LiCrGe2O6 pyroxene | r2SCAN0 | elastic constant C33: 186 GPa | elastic constant C44: 69.8 GPa | elastic constant C66: 79.7 GPa
hauerite (manganese disulfide) | PBE0 | elastic constant C33: 118 GPa | elastic constant C44: 35.5 GPa | elastic constant C66: 35.5 GPa
AlB2-type chromium diboride [No. 191] | PBE0 | elastic constant C33: 400 GPa | elastic constant C44: 172 GPa | elastic constant C66: 275 GPa; vs measured: C33 343.3 GPa (single crystal, 300 K, rectangular parallelepiped resonance), C44 143.1 GPa (single crystal, 300 K, rectangular parallelepiped resonance), C66 233.2 GPa (single crystal, 300 K, rectangular parallelepiped resonance)
zinc-blende GaP [F-43m] | r2SCAN+D4 | elastic constant C33: 145 GPa | elastic constant C44: 74.3 GPa | elastic constant C66: 74.3 GPa; vs measured: C44 70.3 GPa (cubic)
andradite (Ca3Fe2Si3O12) | r2SCAN+U | elastic constant C33: 285 GPa | elastic constant C44: 81.9 GPa | elastic constant C66: 81.9 GPa; vs measured: C44 85 GPa (andradite, garnet, single crystal, 298 K, 96 mol% andradite)
zinc blende copper(I) chloride [No. 216] | vdW-DF-cx | elastic constant C33: 65.8 GPa | elastic constant C44: 10.5 GPa | elastic constant C66: 10.5 GPa; vs measured: C44 15.35 GPa (sphalerite)
alpha-quartz-type gallium arsenate | revPBE+D3 | elastic constant C33: 99.9 GPa | elastic constant C44: 27.6 GPa | elastic constant C66: 16.5 GPa; vs measured: C33 103.5 GPa (single crystal, Brillouin spectroscopy), C44 30.7 GPa (single crystal, Brillouin spectroscopy), C66 19.1 GPa (by Brillouin spectroscopy, on a single crystal)
YB6 [Pm-3m] | HSE06 | elastic constant C33: 485 GPa | elastic constant C44: 35.0 GPa | elastic constant C66: 35.0 GPa
vuorelainenite (MnV2O4) | BLYP | elastic constant C33: 192 GPa | elastic constant C44: 46.7 GPa | elastic constant C66: 46.7 GPa
scheelite-type PbWO4 [I41/a] | PBE0 | elastic constant C33: 94.4 GPa | elastic constant C44: 23.9 GPa | elastic constant C66: 36.7 GPa
zinc blende mercury selenide [No. 216] | B3LYP | elastic constant C33: 54.1 GPa | elastic constant C44: 23.1 GPa | elastic constant C66: 23.1 GPa; vs measured: C44 23 GPa (single crystal)
ZrSi2 [Cmcm] | GGA-PBE | elastic constant C33: 276 GPa | elastic constant C44: 104 GPa | elastic constant C66: 108 GPa
γ-copper(I) iodide [No. 216] | r²SCAN | elastic constant C33: 55.8 GPa | elastic constant C44: 23.9 GPa | elastic constant C66: 23.9 GPa; vs measured: C44 18.2 GPa (sphalerite)
BiMn2O5 [Pbam] | optB86b-vdW | elastic constant C33: 278 GPa | elastic constant C44: 81.0 GPa | elastic constant C66: 68.7 GPa
zinc blende aluminum phosphide | rev-vdW-DF2 | elastic constant C33: 126 GPa | elastic constant C44: 61.4 GPa | elastic constant C66: 61.4 GPa
diaspore (aluminum oxyhydroxide) | vdW-DF2 | elastic constant C33: 216 GPa | elastic constant C44: 87.4 GPa | elastic constant C66: 107 GPa